* MoWSe4, two-dimensional crystal, +1% biaxial strain in its plane: Stillinger-Weber (force field) (remark: without LO-TO splitting) highest zone-center phonon frequency 392 cm-1
* B2 CoAl in Pm-3m: PBE (remark: without LO-TO splitting) highest zone-center phonon frequency 327 cm-1
* ZnMg5O6 in Cmmm, No. 65: PBEsol (remark: without LO-TO splitting) highest zone-center phonon frequency 562 cm-1
* O3-VNaO2, +3% biaxial strain in the (001) plane, other dimensions held: SevenNet-l3i5+D3(BJ) (machine-learned potential) (remark: not the ground state; without LO-TO splitting) highest zone-center phonon frequency 493 cm-1
* ZnHgMgTe3 in P3m1, No. 156, -3% biaxial strain in the (0001) plane: PBE (remark: without LO-TO splitting) highest zone-center phonon frequency 265 cm-1
* BiSn in Fm-3m, No. 225: PET-OMat-S (machine-learned potential) (remark: without LO-TO splitting) highest zone-center phonon frequency 67 cm-1
* Ga3NP2 in P3m1, No. 156: PET-MAD-S 1.6 (machine-learned potential) (remark: without LO-TO splitting) highest zone-center phonon frequency 590 cm-1
* Rb2CaH4 in I4/mmm, -3% biaxial strain in the (110) plane: PET-MAD-S 1.6 (machine-learned potential) (remark: without LO-TO splitting) highest zone-center phonon frequency 1216 cm-1
* Ga5In2As7 in P1, No. 1: PET-MAD-S 1.6 (machine-learned potential) (remark: without LO-TO splitting) highest zone-center phonon frequency 254 cm-1
* Mo3W in Cmmm, No. 65, -3% uniaxial strain along [010]: EAM (force field) (remark: without LO-TO splitting) highest zone-center phonon frequency 274 cm-1
* TiRu2Ag in P4/mmm: PET-MAD-S 1.6 (machine-learned potential) (remark: without LO-TO splitting) highest zone-center phonon frequency 245 cm-1
* InB2Sb3 in P3m1: PET-OMAD-S (machine-learned potential) (remark: without LO-TO splitting) highest zone-center phonon frequency 609 cm-1
* Ga3AlP4 in Pmm2: PBEsol (remark: without LO-TO splitting) highest zone-center phonon frequency 442 cm-1
* Hf2CaSrO6 in Imm2, No. 44: SevenNet-l3i5 (machine-learned potential) (remark: without LO-TO splitting) highest zone-center phonon frequency 785 cm-1
* NaCl, +2% uniaxial strain along [001]: PBEsol (remark: without LO-TO splitting) highest zone-center phonon frequency 177 cm-1; vs experiment: NaCl (Fm-3m): highest zone-centre phonon 164 cm⁻¹ (film, far-infrared transmission)
* Al2PAs in R3m, No. 160, -1.5% uniaxial strain along [1-100], other dimensions held: PBEsol (remark: without LO-TO splitting) highest zone-center phonon frequency 423 cm-1
* HgCdS2 in R3m, No. 160: PET-MAD-S 1.6 (machine-learned potential) (remark: without LO-TO splitting) highest zone-center phonon frequency 289 cm-1
* TiSnPb2O6 in Amm2, No. 38: SevenNet-0 (machine-learned potential) (remark: without LO-TO splitting) highest zone-center phonon frequency 799 cm-1
* Al2GaN3 in Immm, No. 71, +1.6% uniaxial strain along [100], other dimensions held: PBEsol (remark: without LO-TO splitting) highest zone-center phonon frequency 629 cm-1
* TiMg2O4 in P-3m1, No. 164, on the lattice of Mg2SiO4: PBEsol (remark: without LO-TO splitting) highest zone-center phonon frequency 821 cm-1; vs experiment: unstrained TiMg2O4 (alloy, Fd-3m): highest zone-centre phonon 728 cm⁻¹ (Raman spectroscopy)
* SnNiIn2 in Fm-3m, No. 225: PET-OMat-S (machine-learned potential) (remark: without LO-TO splitting) highest zone-center phonon frequency 108 cm-1
* LaTiPt2 in Fm-3m: PBE (remark: not the ground state; without LO-TO splitting) highest zone-center phonon frequency 151 cm-1
* SnGe3 in P63mc, +0.5% biaxial strain in the (0001) plane: PBEsol (remark: without LO-TO splitting) highest zone-center phonon frequency 255 cm-1
* PbZnSSe in R3m: PET-MAD-S 1.6 (machine-learned potential) (remark: without LO-TO splitting) highest zone-center phonon frequency 298 cm-1
* CdZnTe2 in P3m1, +3% biaxial strain in the (0001) plane: LDA (remark: without LO-TO splitting) highest zone-center phonon frequency 180 cm-1
* NbRuCoAl in P4mm, -1.6% biaxial strain in the (001) plane: PBEsol (remark: without LO-TO splitting) highest zone-center phonon frequency 374 cm-1
* AlTlPAs in R3m, No. 160: PET-OMat-S (machine-learned potential) (remark: without LO-TO splitting) highest zone-center phonon frequency 401 cm-1
* tetragonal PbTiO3 in P4mm: PBEsol (remark: without LO-TO splitting) highest zone-center phonon frequency 654 cm-1; vs experiment: highest zone-centre phonon 626.8 cm⁻¹ (tetragonal perovskite, ceramic, 300 K, unpolarised Raman)
* MoTi in Cmmm, No. 65, +3.38% shear strain between [100] and [010]: PBEsol (remark: without LO-TO splitting) highest zone-center phonon frequency 236 cm-1
* antiperovskite Cr3GaN in Pm-3m, -3.6% biaxial strain in the (001) plane: r2SCAN (remark: without LO-TO splitting) highest zone-center phonon frequency 859 cm-1
* HfGeN2 in P4/mmm: optB88-vdW (remark: without LO-TO splitting) highest zone-center phonon frequency 401 cm-1
* GaInPSb in P3m1, No. 156, -1.2% biaxial strain in the (0001) plane: LDA (remark: without LO-TO splitting) highest zone-center phonon frequency 343 cm-1